compound  space group  theory  volume [Å³/atom]  measured
2H-Si  -  PBEsol  20.0  Si (Fd-3m): volume 20.02 Å³/atom (298 K, diffraction)
V-W-Pd compound VWPd4  P4/mmm  PBEsol  14.3  -